Computed values

* hafnium titanium nitride Hf2Ti5N7 (Immm), biaxial ε_∥ = -2.4%, (001) plane: GGA-PBE density of states within about 0.4 eV of the Fermi energy 0.369 states/eV per atom
* hafnium tungsten titanium silicide HfWTi2Si4 (Pm): GGA-PBEsol atomic volume 14.9 A^3/atom
* CaZrGa2Pb2 intermetallic (Amm2): r²SCAN density of states within about 0.2 eV of the Fermi energy 0.495 states/eV per atom
* NbW4 intermetallic (Fmmm): WC computed band gap E_g 0.00 eV
* hcp gold: optB88-vdW lowest zone-center optical phonon frequency (negative if imaginary) 33.31 cm^-1
* h-BN (P63/mmc), -3% biaxial strain in the (0001) plane: GFN1-xTB (tight binding) elastic strain energy 61.30 meV/atom, avg. in-plane stress (+ = tension) -38.21 GPa
* Al4Sb3P (P-43m), +2% [111] uniaxial strain: GLLB-SC computed E_g (direct) 1.604 eV
* Co2AuIn2 (P3m1): GGA-PBEsol E_f 0.10 eV/atom
* TiAg3 intermetallic (Pm-3m): DFT-LDA density of states within about 0.2 eV of the Fermi energy 1.462 states/eV per atom, average v_F 2.299 10⁵ m/s, spin polarization near the Fermi level 49.26 %, largest atomic spin magnetic moment 0.994 Bohr magnetons
* Zn2HfSnO6 (R3), at 16 GPa: GGA-PBEsol direction-averaged hole mass m_h (harmonic mean) 2.845 m_0
* rubidium lithium rhodium fluoride Rb2LiRhF6 (P-3m1): DFT-LDA computed band gap E_g 2.09 eV
* t-zirconia: PET-MAD-S 1.6+D3(BJ) (machine-learned potential) atomic volume 11.2 A^3/atom [experiment: volume 11.16 Å³/atom (diffraction)]
* BiSbSTe2, two-dimensional crystal, +1.5% equibiaxial in-plane strain: HSE06@PBE (remark: doubtful) CBM depth below vacuum 4.36 eV
* Na3CuO3 (P42/mnm), -1.5% biaxial strain in the (110) plane: GGA-PBEsol atomic volume 13.0 A^3/atom [experiment: unstrained Na3CuO3 (Cmce): volume 12.85 Å³/atom (diffraction)]
* hafnium titanium aluminum nitride HfTi3AlN3 (P-3m1): GGA-PBE atomic volume 12.1 A^3/atom
* CuPt-ordered GaAlAs2 (R3m): WC computed band gap E_g 0.76 eV
* gallium aluminum phosphide Ga2AlP3 (P3m1), -1.2% [1-100] uniaxial strain: r²SCAN computed band gap E_g 1.74 eV
* Ba4HgCdSn2 (R-3m): SevenNet-0 (machine-learned potential) E_f -0.62 eV/atom
* SrPbZrNbO6 (I-4): MACE-MPA-0 (machine-learned potential) atomic volume 14.1 A^3/atom
* Mg2TiGeO6 (R3), -1.6% [0001] uniaxial strain: GGA-PBEsol electron effective mass m* 1.37 m_0
* In2HfZrSi2 (P-3m1), at 4 GPa: GGA-PBE volume change -3.710 %
* BaPbF2I2 (R-3m): SevenNet-0 (machine-learned potential) lowest zone-center optical phonon frequency (negative if imaginary) -110.0 cm^-1
* zirconium ruthenium nitride ZrRuN2 (P4/mmm): GGA-PBEsol atomic volume 10.8 A^3/atom
* calcium yttrium vanadium oxide Ca2YV3O8 (P-1): PBE+U atomic volume 12.9 A^3/atom
* MgCu2 intermetallic (I4/mmm), +1.5% [100] uniaxial strain: GGA-PBE atomic volume 14.4 A^3/atom [experiment: unstrained MgCu2 (Fd-3m): volume 14.42 Å³/atom (diffraction)]
* HfTiO4 (hafnium titanate) (P2_1/m), pressurized to 1.5 GPa: PET-MAD-S 1.6+D3(BJ) (machine-learned potential) atomic volume 10.5 A^3/atom
* MnP-type chromium phosphide (Pnma): r²SCAN atomic volume 12.0 A^3/atom [experiment: volume 12.47 Å³/atom (diffraction)]
* KLaZr2O6 (P4/mmm): GGA-PBEsol lowest zone-center optical phonon frequency (negative if imaginary) -81.15 cm^-1, mean electronic dielectric constant ε_∞ 4.775, n_avg (long-wavelength limit, mean over directions) 2.185, birefringence (n_e − n_o) -0.030
* indium tungsten oxide In6WO12 (R-3), biaxial ε_∥ = +4.5%, (0001) plane: GGA-PBEsol electron effective mass m* 0.24 m_0
* indium gallium sulfide InGaS2, two-dimensional crystal: GGA-PBE (remark: doubtful) CBM depth below vacuum 4.27 eV
* chromium aluminum tin carbide Cr4AlSnC2 (P-6m2), biaxial ε_∥ = -1.2%, (0001) plane: PET-OMat-S (machine-learned potential) elastic strain energy 2.810 meV/atom, avg. in-plane stress (+ = tension) -3.120 GPa
* BeCd3O4 (P3m1): MACE-MPA-0+D3(BJ) (machine-learned potential) (remark: without LO-TO splitting) top zone-centre optical mode 918 cm^-1